Simulation summary

When TaRh3 (P63/mmc) is calculated with PET-OMat-S (machine-learned potential), the cell volume per atom is 14.8 Å³ per atom. Measurements on TaRh3 (Pm-3m) find a volume of 14.38 Å³/atom (diffraction).
We ran DFT-r2SCAN on Ru on the Ir site (Ru_Ir) in AlCuIrMg (F-43m) (1 in 8) and found that its lattice parameter a is 6.054 angstrom, its ⟨d⟩ from the doped site to its 8 NNs is 2.615 angstrom and its ΔV_atom/V_atom is -0.159 %.